Simulation summary

Formula  Space group  Case  Method  Remark  Result  measured
monoclinic GaIn$_2$N$_3$  Cc  neutral vacant N site (site 2 of 3), 36-atom cell, from the pure elements  vdW-DF2  doubtful: it includes the strain energy of another functional's geometry  formation energy 1.74 eV  -
monoclinic CdAgPS$_4$  C2  -  PET-MAD-S 1.6 (machine-learned potential)  -  volume 24.5 Å³ per atom  -
(10$\bar{1}$1)-oriented hexagonal In surface  P6$_3$/m  8.2 Å film  HSE06  -  computed band gap 0.00 eV  bulk In (I4/mmm): band gap 0 eV (a metal, no gap)
(010)-oriented orthorhombic MnBaF$_4$ surface  Cmc2$_1$  7.5 Å film  HSEsol  not the ground state; doubtful: it includes the strain energy of another functional's geometry  surface energy 0.31 J/m²  -